crystal & space group & system & expt. & functional & remark & result \\
\hline
Ge₇STe₆ & R-3m, no. 166 & - & - & PET-OMAD-S (machine-learned potential) & - & bulk modulus 54 GPa \\
Co₄MoTi₅ & P4/mmm, no. 123 & +1.5% biaxial strain in the (001) plane & - & DFT-r2SCAN & - & volume 13.7 Å³/atom \\
ordered Cd₀.₂Zn₀.₈S₀.₆Se₀.₄ & I-4m2, no. 119 & - & - & DFT-PBEsol & - & lowest optical phonon at the zone centre (negative if imaginary) 39.16 cm⁻¹ \\
beta-quartz SiO₂ & - & +1.2% uniaxial strain along [0001] & unstrained SiO2 (P6222): volume = 13.23 Å³/atom (diffraction) & Vashishta (force field) & - & volume 13.4 Å³/atom \\
AlAu3O6 & C2/m & +1% uniaxial strain along [010] & - & DFT-HSE06 & - & computed band gap 2.30 eV \\
ZrHf₄BN₄ & I4/m, no. 87 & - & - & SCAN+rVV10 & - & volume 11.9 Å³/atom \\
Li₄CaP₂ & R-3m, no. 166 & - & - & PBEsol+D3(BJ) & doubtful: it includes the strain energy of another functional's geometry & energy of formation -0.89 eV/atom \\
IrGe & F-43m & - & IrGe (Pnma): formation enthalpy = -66.2 kJ/mol, or -0.343 eV per atom (by direct synthesis calorimetry) & DFT-PBEsol & - & energy of formation 0.28 eV/atom \\
Al₃CoTi₂ & R-3m, no. 166 & - & - & DFT-r2SCAN & - & volume 14.6 Å³/atom \\
Ag₂BaSiTe₃Se & Cmm2, no. 35 & - & - & DFT-HSE06 & - & energy of formation -0.72 eV/atom \\
Al₂NiCo & Pmma, no. 51 & - & - & DFT-PBEsol & - & density of states within about 0.2 eV of the Fermi level 0.561 states/eV per atom \\
WGeO₄ & Pnna, no. 52 & - & - & DFT-HSE06 & - & computed smallest direct gap 1.991 eV \\
AgNbHfMg & P4mm, no. 99 & - & - & TM & - & reflectance at 589 nm 60.88 %; refractive index at 589 nm 2.475; extinction coefficient at 589 nm 3.637; refractive index at 193 nm 1.226; extinction coefficient at 193 nm 2.012 \\
In₂CuAgSe₂Te₂ & C2, no. 5 & - & - & DFT-HSE06 & - & computed band gap 0.76 eV \\
NbNiSi & Imma & - & - & PBEsol+DMFT & - & largest lasting moment of a d shell in the paramagnet 0.085 μB; largest instantaneous moment of a d shell 1.722 μB; mass enhancement of the quasiparticles 1.229 \\
FeIr3 & I4/mmm & - & - & HSE03 & - & density of states within about 0.2 eV of the Fermi level 0.489 states/eV per atom; spin polarisation near the Fermi level -1.65 %; largest spin moment on one atom 3.564 μB \\